First-principles data

We ran HSE06@PBE on SnSi2O6 (space group C222) (at 2.5 GPa) and found that its calculated minimum direct energy gap is 5.280 eV. We ran MACE-MPA-0 (machine-learned potential) on SmAsO4 (space group I41/a) (-3.6% uniaxial strain along [100], other dimensions held) and found that its strain energy is 12.77 meV per atom and its uniaxial stress σ (positive in tension) is -9.091 GPa. We ran PBE+D4 on In4GaBi5 (space group R3m) (remark: doubtful) and found that its density of states N(E) averaged over approximately E_F ± 0.2 eV is 0.135 states/eV per atom. When In3GaTeSe3 (space group Pm) (-1.5% biaxial strain in the (001) plane) is calculated with PBEsol+D3, the calculated energy gap is 0.5 eV. We ran DFT (r2SCAN) on ReO3-type aluminum trifluoride (-1% biaxial strain in the (001) plane) and found that its cell volume per atom is 11 Å³/atom. Measurements on unstrained AlF3 (R-3c) find a volume of 10.92 Å³/atom (diffraction). When ScN (space group P63mc) (on the lattice of InN) is calculated with HSE03, the calculated energy gap is 3.8 eV. Experimentally, unstrained ScN (Fm-3m) has a band gap of 0.9 eV. When HfSnO4 (space group Cmmm) (+2.4% uniaxial strain along [100], other dimensions held) is calculated with DFT-PBE, the calculated minimum direct energy gap is 2.212 eV. We ran PBE+D3(BJ) on CaIn2Si2 (space group P4mm) and found that its minimum optical phonon frequency ω_min at the Γ point (imaginary modes negative) is 36.65 1/cm. When TiMoCo2 (space group Cmmm) is calculated with DFT-PBEsol, the cell volume per atom is 12 Å³/atom. When a sheet of Zn3Pb2SiCl18 is calculated with HSE06@PBE, the calculated minimum direct energy gap is 2.764 eV. We ran DFT-PBE on ordered HgS0.5Te0.5 (space group R3m) and found that its cell volume per atom is 32 Å³/atom. We ran DFT-PBEsol on ordered In0.5Al0.5Sb (space group R3m) (+0.75% biaxial strain in the (0001) plane) and found that its strain perpendicular to the (0001) plane is -0.441 %. We ran DFT (LDA) on ordered TiSi0.75Ge0.25 (space group P2/m) and found that its E_form is -0.6 eV/atom. We ran PBE+D3(BJ) on ordered NbS0.5Se1.5 (space group P-6m2) (remark: doubtful) and found that its density of states N(E) averaged over approximately E_F ± 0.4 eV is 0.713 states/eV per atom. When a 2D sheet of Bi2InSbSe6 is calculated with PET-OMAD-S (machine-learned potential), the E_form is -0.4 eV/atom. We ran HSE06@PBE on a 2D sheet of GeBi2Te4 (-0.8% uniaxial strain in its plane, at right angles to a shortest lattice vector) and found that its electron affinity is 4.0 eV. We ran DFT-PBEsol on PdTeSe (space group P21/c) (+1.6% uniaxial strain along [001]) and found that its density of states N(E) averaged over approximately E_F ± 0.4 eV is 0.576 states/eV per atom. When hexagonal hafnium diboride (-3% uniaxial strain along [0001]) is calculated with PET-OMat-S (machine-learned potential), the cell volume per atom is 10 Å³/atom. Measurements on unstrained HfB2 (P6/mmm) find a volume of 9.90 Å³/atom (diffraction). When 14H-SiC (space group P3m1) (+3% biaxial strain in the (0001) plane) is calculated with Tersoff (force field), the cell volume per atom is 11 Å³/atom. Experiment gives unstrained SiC (P3m1) a volume of 10.35 Å³/atom (diffraction). We ran r2SCAN+rVV10 on ordered In0.5Ga0.5N (space group P-6m2) (on the lattice of InAlN2) and found that its calculated minimum direct energy gap is 0.777 eV. In the lab, In0.5Ga0.5N (alloy, wurtzite, P63mc) shows a band gap of 1.75 eV (film, 295 K, optical absorption). We ran DFT-PBEsol on CuZn (space group R-3m) (+2.25% biaxial strain in the (0001) plane) and found that its calculated energy gap is 0.0 eV. In experiments on unstrained CuZn (Pm-3m), the band gap is 0 eV (metallic, no gap). We ran LAK on Ga2Al2N2AsP (space group P2) (remark: doubtful) and found that its density of states N(E) averaged over approximately E_F ± 0.2 eV is 0.030 states/eV per atom. When Li2TaNbO6 (space group R-3) (+2% uniaxial strain along [1-100]) is calculated with DFT-PBEsol (remark: doubtful), the direction-averaged hole mass m_h (harmonic mean) is 1.855 m_e. When Hg3AsBi (space group Cmme) (on the lattice of Cd3AsBi) is calculated with DFT-PBE, the average nearest-neighbour interatomic distance is 2.817 Å and the average Hg-site bond length (2 nearest neighbors) is 2.770 Å.